Computed values

RbCsAg3AuSb2 [Cm] was studied in hybrid DFT (HSE06), where its elastic Debye temperature equals 95.88 K.
Within DFT-PBEsol, Ir2CoNiCu2Al6 [I4mm] is found to have a density of states within about 0.4 eV of the Fermi level of 0.290 states/eV per atom, a shear modulus (Hill average) of 98.20 GPa, a Young's modulus (Hill average) of 249.6 GPa, a highest zone-centre vibration of the computed cell of 405.9 cm⁻¹, an energy of mixing from IrCoCuAl3 and IrNiCuAl3 in the P4mm structure of 1.184 meV/atom and a Poisson's ratio (Hill average) of 0.271.
Nb9Fe2Ru [C2/m] (+1% biaxial strain in the (001) plane) was studied in SevenNet-0 (machine-learned potential) (remark: without LO-TO splitting), where its highest zone-center phonon equals 187 cm⁻¹.
Within hybrid DFT (HSE06), Mo2Rh3RuSi2 [I4mm, no. 107] (uniaxial [110] strain of -2.4%) is found to have a density of states within about 0.2 eV of the Fermi level of 0.292 states/eV per atom.
GeMn2SiY [I4mm, no. 107] was studied in PBEsol+U, where its density of states within about 0.2 eV of the Fermi level equals 0.569 states/eV per atom, its spin polarisation near the Fermi level equals -17.36 % and its largest spin moment on one atom equals 1.885 μB.
Within CHGNet 0.3.0 (machine-learned potential), Ir2MgTa [Fm-3m, no. 225] is found to have a volume of 15.8 Å³ per atom.
MoPt2Zn [P4/mmm, no. 123] was studied in DFT-PBEsol, where its volume equals 14.5 Å³ per atom.
Within PET-MAD-S 1.6 (machine-learned potential), As2CaP2Pd2 [Immm, no. 71] is found to have a highest zone-centre vibration of the computed cell of 417.9 cm⁻¹.
Within DFT-PBEsol, AuF2Na [P21/m, no. 11] is found to have a density of states within about 0.4 eV of the Fermi level of 0.289 states/eV per atom and a highest zone-centre vibration of the computed cell of 344.1 cm⁻¹.
Within DFT-PBEsol, GeMoNi [Imma, no. 74] is found to have a formation energy of -0.20 eV per atom.
AcHNaSb [P-6m2, no. 187] (uniaxial [0001] strain of +1%) was studied in DSH+SOC, where its calculated smallest direct gap equals 1.360 eV.
Within HISS, AlGaInP3 [Pmm2, no. 25] (at the lattice parameters of InGaAlAs3) is found to have a calculated smallest direct gap of 2.075 eV.
Within SCAN+rVV10, ordered AlAs0.5Sb0.5 [P-4m2, no. 115] (ε_biax = -1.2% in the (001) plane) is found to have a volume of 25.5 Å³ per atom.
Cs2CdGeCl6 [Fm-3m] was studied in WC, where its hole mass (harmonic mean over directions) equals 0.590 m_e.
Within hybrid DFT (HSE06), CaCsP [P-62m, no. 189] (remark: doubtful: it includes the strain energy of another functional's geometry) is found to have a formation energy of -0.17 eV per atom.
Within hybrid DFT (HSE06), Au2CaSi [R-3m, no. 166] is found to have a density of states within about 0.2 eV of the Fermi level of 0.352 states/eV per atom and a mean Fermi velocity of 8.820 10⁵ m/s.
Within DFT-PBEsol, ordered AlAs0.75Sb0.25 [Pmm2, no. 25] (ε_biax = +0.5% in the (001) plane) is found to have a lowest optical phonon at the zone centre (negative if imaginary) of 65.43 cm⁻¹, a mean lattice thermal conductivity at 300 K of 36.22 W/(m K) and a mean lattice thermal conductivity at 300 K with a single isotope of each element of 36.59 W/(m K).
PtSe2Te2Zr [P3m1, no. 156] was studied in r2SCAN+rVV10, where its density of states within about 0.2 eV of the Fermi level equals 0.171 states/eV per atom.
h-Al2Ti (under biaxial strain of -3% in the (100) plane, other dimensions fixed) was studied in r2SCAN+D3(BJ)-ATM, where its density of states within about 0.2 eV of the Fermi level equals 0.396 states/eV per atom, its energy relative to the unstrained cell equals 27.48 meV/atom and its mean in-plane stress, positive in tension equals -10.11 GPa.
Within DFT (LDA), Ag2ZnI4 [I-4] (remark: without LO-TO splitting) is found to have a highest zone-center phonon of 191 cm⁻¹.
Within r2SCAN+SOC, CMo3NRu [C2, no. 5] is found to have a volume of 12.0 Å³ per atom.
anatase HfO2 [I41/amd] (+1% uniaxial strain along [001]) was studied in DFT-PBEsol, where its volume equals 13.8 Å³ per atom. Experimentally, unstrained HfO2 (P21/c) has a volume of 11.53 Å³/atom (diffraction).
ordered Sc0.5Al0.5N [C2/m, no. 12] was studied in DFT (r2SCAN), where its lowest optical phonon at the zone centre (negative if imaginary) equals 183.2 cm⁻¹.
Within r2SCAN+rVV10, ordered In0.5Ga0.5Te [P4/mmm, no. 123] (at 1.5 GPa) is found to have a volume of 26.8 Å³ per atom.
Within DFT-PBEsol, Ti2Ag2Cu2InAl [P-4m2] is found to have a phonon-limited resistivity at 300 K of 25.3 μΩ cm.
Cu3Au-type InPt3 (+2.25% strain along [111], no Poisson relaxation) was studied in DFT (r2SCAN), where its mean distance to the nearest neighbour equals 2.838 Å, its shortest distance from In to its first shell of neighbours equals 2.838 Å and its longest distance from In to its first shell of neighbours equals 2.881 Å.
Within DFT (r2SCAN), Li2RbPSeS3 [Cm] is found to have a mean distance from S to its nearest neighbour of 2.051 Å and a mean distance from Se to its nearest neighbour of 2.216 Å.
Within GW (G0W0 from PBEsol), tetragonal PbTiO3 [P4mm] is found to have a calculated band gap of 3.76 eV.
CoIr2Ru2 [Immm, no. 71] was studied in DFT (r2SCAN) (remark: without LO-TO splitting), where its highest zone-center phonon equals 234 cm⁻¹.
CsRbHOCl [P1] (+1.5% biaxial strain in the (001) plane, other dimensions held) was studied in DFT (r2SCAN), where its lowest optical phonon at the zone centre (negative if imaginary) equals 31.28 cm⁻¹.
Within DFT-PBEsol, ordered Sc0.8In0.2N [I4/m, no. 87] is found to have a volume of 11.5 Å³ per atom.
Bi3CuGe2 [Imm2, no. 44] was studied in DFT (r2SCAN), where its volume equals 30.9 Å³ per atom.